Bi2O2Se [I4/mmm] by GW (G0W0@PBE) => calculated smallest direct gap 2.078 eV
OsSbSe [P21/c], +0.8% biaxial strain in the (001) plane by PW91 => calculated smallest direct gap 1.268 eV
trigonal SnPtS4 [#164] by DFT (LDA) => calculated smallest direct gap 1.213 eV
layered perovskite caesium antimony bromide by HSE06@PBE => calculated smallest direct gap 2.596 eV; vs measured: optical gap = 2.3 eV (powder)
orthorhombic Pb3WO5BrCl [#63], -3% equibiaxial strain in (010) by rev-vdW-DF2 => calculated smallest direct gap 2.570 eV
SnGeO4 [P-3m1], +2% biaxial strain in the (0001) plane by r2SCAN+rVV10 => calculated smallest direct gap 1.496 eV
rhombohedral ScInN2 [#166] by DFT (LDA) => calculated smallest direct gap 2.588 eV
cubic CdMgGa4O8 [#216], +2% equibiaxial strain in (001) by PBE+D3 => calculated smallest direct gap 2.189 eV
A-type lanthanum(III) oxide, at p = 3 GPa by GW (G0W0@PBE) => calculated smallest direct gap 5.305 eV; vs measured: La2O3 (C-form, Ia-3): optical gap = 5.6 eV (film, onset of strong absorption, UV absorption edge)
Cs4WTeO6 [P3] by DFT-PBE => calculated smallest direct gap 2.301 eV
Na3NbS4 [P-43m] by DFT-r2SCAN => calculated smallest direct gap 3.375 eV
tetragonal KNa3Ga6 [#107], at p = 1.5 GPa by DFT-r2SCAN (remark: doubtful: the gap is so narrow that the bands may be crossed or inverted) => calculated smallest direct gap 0.588 eV